r2SCAN predicts that lithium hexafluorogermanate (Li₂GeF₆) (space group P-31m) has a lattice thermal conductivity along the c axis at 300 K of 5.386 W/(m K).
mBEEF predicts that PdSrBr₆ (space group R-3m) has a formation energy of -1.16 eV per atom.
PBEsol gives Ga6AlSb7 (space group I-4m2) a shear modulus (Hill average) of 31.02 GPa, a Young's modulus (Hill average) of 77.61 GPa, an elastic constant C11 of 98.57 GPa, an elastic constant C12 of 19.51 GPa and an elastic constant C13 of 37.51 GPa.
r²SCAN+rVV10 predicts that NiRuLaCa (space group Amm2) (remark: doubtful: it includes the strain energy of another functional's geometry) has a formation energy of -0.06 eV per atom.
HISS+SOC predicts that HfTaCSb (space group P63mc) has a volume of 16.2 Å³ per atom.
PBEsol gives CuLi₅O₂Te (space group P4/mmm) a bulk modulus of 48 GPa.
PBEsol predicts that CuTiHf (space group I4mm) (+1.5% uniaxial strain along [100]) (remark: without LO-TO splitting) has a highest zone-center phonon frequency of 245 cm⁻¹.
r2SCAN gives Mg₂BaPAs (space group P3m1) a density of 3.728 g/cm³, a mean distance to the nearest neighbour of 2.776 Å, a lattice constant a of 4.421 Å, a lattice constant c of 7.679 Å and a mean distance from the Ba site to its 6 nearest neighbours of 3.318 Å.
SevenNet-l3i5 (machine-learned potential) gives Pb₄SSeTe₂ (space group P3m1) a formation energy of -0.36 eV per atom.
PET-MAD-S 1.6 (machine-learned potential) predicts that Sn₂C (space group I-4m2) has a volume of 21.6 Å³ per atom.
HSE06 gives CuRuZrSc (space group P4mm) a density of states within about 0.2 eV of the Fermi level of 0.540 states/eV per atom.
PBEsol predicts that NiSrSi₃ (space group Fmm2) has a volume of 16.7 Å³ per atom.
HSE06 gives GaCuAg₄As (space group P4/mmm) (remark: doubtful: it relaxed to a cell whose proportions differ from the given one's by over 8%) a density of states within about 0.2 eV of the Fermi level of 0.239 states/eV per atom.
optB86b-vdW predicts that Zn₄PdCu₂ (space group I4/mmm) has a volume of 14.7 Å³ per atom.
r2SCAN gives MoWV₂Ta₂ (space group P4mm) a formation energy of -0.07 eV per atom.
PET-OMAD-S (machine-learned potential) predicts that CdMg₃S₄ (space group P-43m) has a mean lattice thermal conductivity at 300 K of 8.302 W/(m K) and a mean lattice thermal conductivity at 300 K with a single isotope of each element of 8.521 W/(m K).
MS0 gives half-Heusler ZrIrAs (space group F-43m) a formation energy of -1.02 eV per atom.
B3PW91 gives Hg₂ZnCdSTe₃ (space group Amm2) (-2.4% biaxial strain in the (001) plane) a calculated smallest direct gap of 0.973 eV.
LDA gives SrCa3Au2Sb2 (space group P-4m2) a volume of 25.3 Å³ per atom.
PET-OMat-S (machine-learned potential) predicts that CuPtCaSi₂ (space group I-4m2) has a shear modulus (Hill average) of 43.94 GPa, a Young's modulus (Hill average) of 115.6 GPa, an elastic constant C11 of 163.8 GPa, an elastic constant C12 of 47.48 GPa, an elastic constant C13 of 87.37 GPa and an elastic constant C33 of 182.9 GPa.
PET-OMat-S (machine-learned potential) predicts that AuPd₃Ca₂ (space group R-3m) has an elastic constant C44 of 34.49 GPa, a Poisson's ratio (Hill average) of 0.314, a longitudinal speed of sound in a polycrystal of 4.117 km/s, a transverse speed of sound in a polycrystal of 2.143 km/s and an elastic Debye temperature of 263.5 K.
r2SCAN gives Mo₅Zr (space group P4/mmm) a calculated band gap of 0.00 eV.
PET-OMat-S (machine-learned potential) gives ruthenium monoaluminide (RuAl) (space group P4mm) a volume of 13.8 Å³ per atom. Experimentally, RuAl (Pm-3m) has a volume of 13.39 Å³/atom (diffraction).
HSE06 predicts that Al₃Ge (space group Fm-3m) (remark: doubtful: the k-mesh, or the interpolation on it, may be too coarse) has a density of states within about 0.2 eV of the Fermi level of 0.366 states/eV per atom and a mean Fermi velocity of 12.02 10⁵ m/s.
BEEF-vdW predicts that Cd₄RbP₂As (space group R-3m) (+1.5% biaxial strain in the (0001) plane) has a volume of 27.9 Å³ per atom.
PBEsol gives PtRh₃Mo₄ (space group Cmm2) a volume of 14.4 Å³ per atom.
r2SCAN predicts that ZnCuY₂As₂O₂ (space group P-4m2) (+1.6% biaxial strain in the (110) plane) has a calculated band gap of 0.00 eV.
PBEsol gives Fe₂NaIO₆ (space group R3) a bulk modulus of 73 GPa.
optB88-vdW gives Hf4RuCo (space group I422) a density of states within about 0.2 eV of the Fermi level of 0.940 states/eV per atom.
PBEsol gives Hg₄BeS₃Te₂ (space group R3m) a formation energy of -0.18 eV per atom.
HSE06 gives Al₈Mg (space group I4/mmm) a formation energy of 0.01 eV per atom.
MS1 gives CdBaSr₂ (space group P4mm) a volume of 47.6 Å³ per atom.